crystal & symmetry & case & experimental value & method & remark & result \\
\hline
YTe & P-6m2, #187 & - & - & DFT (PBE) & - & elastic constant C13 42.44 GPa; elastic constant C33 129.5 GPa; elastic constant C44 53.75 GPa \\
ZrS3 & P21/m & - & - & SevenNet-0+D3(BJ) (machine-learned potential) & - & mean atomic volume 20.0 Å3/atom \\
Ba2TiSnO6 & P4/mmm, #123 & - & - & HSEsol & - & theoretical lowest direct bandgap 3.457 eV \\
Mg3ZnO4 & Pm-3m, #221 & - & - & DFT (r2SCAN) & doubtful: it includes the strain energy of another functional's geometry & ΔE relative to Cmmm -0.41 meV/atom \\
ZrSiC2 & P63mc, #186 & uniaxial strain ε = -0.75% along [0001] & - & DFT (r2SCAN) & - & m_e* 0.51 m0 \\
LuAgV4O12 & P-1 & -1% biaxial strain in the (001) plane & - & MACE-MPA-0 (machine-learned potential) & - & mean atomic volume 15.7 Å3/atom \\
RbHgH3 & Pm-3m & - & - & DFT (PBE) & - & N(E) within ~0.2 eV of E_F 0.127 states/eV per atom \\
LiBGeO4 & I-4 & +1.5% shear strain between [110] and [001] & - & r2SCAN+rVV10 & - & theoretical lowest direct bandgap 5.477 eV \\
ReMoO5 & Cc & at 8 GPa & - & DFT-LDA & doubtful: the average over energy may be far from the value at the Fermi level itself, and can even change the other way & N(E) within ~0.4 eV of E_F 0.375 states/eV per atom \\
anatase TiO2 & I41/amd & - & volume 11.37 Å³/atom (298 K, diffraction) & SevenNet-l3i5 (machine-learned potential) & - & mean atomic volume 11.7 Å3/atom \\
BaSrZr2O6 & Cmcm, #63 & +1.6% (001) biaxial strain, out-of-plane dimension fixed & - & DFT (r2SCAN) & - & theoretical energy gap 3.86 eV \\
Zn4SSeTe2 & R3m, #160 & - & - & PET-OMAD-S (machine-learned potential) & - & formation energy -0.53 eV/atom \\
CaSrTi2O6 & Amm2, #38 & -2% equibiaxial strain in (001) & - & DFT (r2SCAN) & - & a 7.580 angstrom; unit cell dimension b 5.386 angstrom; lattice constant c 5.626 angstrom; theoretical density 4.619 g/cm^3; avg. NN distance r_NN 2.001 angstrom; minimum first-shell distance around Ti 1.851 angstrom \\
Ta2O5 & Cmmm & - & - & DFT (PBEsol) & doubtful & m_e* 0.39 m0 \\
GaAlAs2 & Pmn21, #31 & - & - & DFT (PBE) & - & m_e* 0.06 m0 \\
C11b FeAl2 & - & - & - & DFT (PBE) & doubtful: the gap is so narrow that the bands may be crossed or inverted & theoretical lowest direct bandgap 0.465 eV \\
Al4SeS3 & P-6m2, #187 & - & - & DFT (r2SCAN) & doubtful: it includes the strain energy of another functional's geometry & relative energy E_rel (reference: P3m1 ordering) -0.033 meV/atom \\
InGaAlAs3 & P3m1, #156 & - & - & DFT (r2SCAN) & - & formation energy -0.47 eV/atom \\
Cu2O & Pn-3m, #224 & - & Poisson's ratio 0.453 (Cu2O type, 293 K, Hill average from single-crystal elastic constants, ultrasonic pulse), longitudinal speed of sound 4.5 km/s (single crystal), Debye temperature 182 K (298 K, from Debye-Waller factor, using heavy-atom mass only, X-ray diffraction) & DFT-LDA & - & Poisson's ratio (Hill) 0.493; longitudinal sound speed in the polycrystalline material 4.732 km/s; transverse wave speed c_T in a polycrystalline solid 0.566 km/s; Debye temperature derived from elastic moduli 83.38 K \\
MgZnSSe & P3m1, #156 & - & - & MACE-MPA-0 (machine-learned potential) & - & min. optical phonon freq. at Γ (imag. as negative) 62.34 cm⁻¹ \\
Mo2S3Te & Imm2, #44 & - & - & MACE-MPA-0+D3(BJ) (machine-learned potential) & - & min. optical phonon freq. at Γ (imag. as negative) 23.54 cm⁻¹ \\
Ni3Fe & Pmmn, #59 & +1.5% [100]/[001] shear strain & - & DFT (PBEsol) & - & avg. NN distance r_NN 2.440 angstrom; minimum first-shell distance around Fe 2.444 angstrom; longest Fe–neighbour distance in the first coordination sphere 2.483 angstrom \\
IrPt3GeSi3 & Pm, #6 & - & - & DFT (PBE) & doubtful: it includes the strain energy of another functional's geometry & formation energy -0.60 eV/atom \\
Fe3Cu3Sn2 & P-6m2, #187 & - & - & DFT (r2SCAN) & - & net magnetic moment μ 0.96 μ_B/atom \\